Simulation summary

* L11 CoPt in R-3m: LAK magnetic moment per atom 1.1 μB per atom [experiment: CoPt (P4/mmm): saturation moment per atom = 1.2 μB (magnetization)]
* cubic calcium zirconium oxide: GW (G₀W₀@PBEsol) theoretical Eg^dir 5.454 eV
* Co6TaTi in P4/mmm: DFT-LDA (remark: without LO-TO splitting) highest optical phonon frequency at Γ 294 cm⁻¹
* TiWAl6 in P4/mmm: GGA-PBEsol C33 277.0 GPa, C44 106.0 GPa, Poisson's ratio (Hill) 0.205, longitudinal sound velocity vl (polycrystalline) 6.952 km s⁻¹, S-wave velocity of the polycrystalline material 4.237 km s⁻¹, elastic-constant Debye temperature TD 563.8 K
* MnMg in Pm-3m: LAK near-Fermi-level density of states (DOS, window half-width ≈ 0.4 eV) 0.354 states/eV per atom, largest atomic spin magnetic moment 4.190 μ_B
* In2PSb in R-3m: WC near-Fermi-level density of states (DOS, window half-width ≈ 0.2 eV) 0.494 states/eV per atom, mean Fermi speed 7.895 10⁵ m/s
* marcasite-type osmium diantimonide: GGA-PBEsol (remark: without LO-TO splitting) highest optical phonon frequency at Γ 234 cm⁻¹
* dicalcium germanide in Fm-3m: revTPSS mean atomic volume 30 Å^3/atom [experiment: Ca2Ge (P63mc): volume = 31.39 Å³/atom (diffraction)]
* Al6N3PAs2 in Cm, -4.5% [001] uniaxial strain: revPBE+D3(BJ) E(ε) − E(0) 10.63 meV/atom, uniaxial tensile stress (negative in compression) -5.089 GPa
* ruthenium monosilicide in F-43m: PET-OMAD-S (machine-learned potential) mean atomic volume 18 Å^3/atom
* hexagonal Laves phase Cr2Nb: GGA-PBE theoretical band gap 0.0 eV
* BaSeO3 in P21/m: PET-MAD-S 1.6 (machine-learned potential) mean atomic volume 17 Å^3/atom
* NbCoBa4O8 in Cmmm: PBE+U enthalpy of formation -2.9 eV/atom
* C7Sn in P3m1: PET-OMat-S (machine-learned potential) (remark: without LO-TO splitting) highest optical phonon frequency at Γ 1194 cm⁻¹
* zinc-blende ZnS in F-43m, at 3 GPa: GGA-PBEsol (remark: without LO-TO splitting) highest optical phonon frequency at Γ 297 cm⁻¹ [experiment: ZnS (F-43m) at ambient pressure: highest zone-centre phonon = 277 cm⁻¹ (Raman scattering at room temperature)]
* Al4AsP3 in P-43m: r²SCAN enthalpy of formation -0.7 eV/atom